With SCAN, we obtain for Bi2Ga4O9 in Pbam an elastic constant C33 of 221 GPa, an elastic constant C44 of 66.1 GPa and an elastic constant C66 of 77.1 GPa.
As measured, ZnTe (F-43m) has a C44 of 31.2 GPa (300 K). With vdW-DF3-opt2, we obtain for cubic zinc telluride in F-43m an elastic constant C33 of 65.8 GPa, an elastic constant C44 of 30.3 GPa and an elastic constant C66 of 30.3 GPa.
As measured, LiNbO3 (R3c) has a C33 of 245 GPa (single crystal), a C44 of 60 GPa (single crystal, constant field) and a C66 of 72.1 GPa (on a single crystal). With PBE, we obtain for ferroelectric LiNbO3 in R3c an elastic constant C33 of 213 GPa, an elastic constant C44 of 45.4 GPa and an elastic constant C66 of 62.2 GPa.
With MS2, we obtain for hexagonal Bi2Ge3O9 in P6_3/m an elastic constant C33 of 73.2 GPa, an elastic constant C44 of 27.5 GPa and an elastic constant C66 of 44.3 GPa.
Experiment gives GaP (F-43m) a C44 of 71.43 GPa. Calculations on cubic gallium phosphide with PBE0 yield an elastic constant C33 of 143 GPa, an elastic constant C44 of 73.4 GPa and an elastic constant C66 of 73.4 GPa.
With rVV10, we obtain for CoCO3 in R-3c an elastic constant C33 of 151 GPa, an elastic constant C44 of 49.4 GPa and an elastic constant C66 of 63.0 GPa.
With optB88-vdW, we obtain for orthorhombic perovskite NaOsO3 an elastic constant C33 of 253 GPa, an elastic constant C44 of 65.9 GPa and an elastic constant C66 of 72.4 GPa.
With LAK, we obtain for delafossite palladium cobaltate in R-3m an elastic constant C33 of 519 GPa, an elastic constant C44 of 54.1 GPa and an elastic constant C66 of 103 GPa.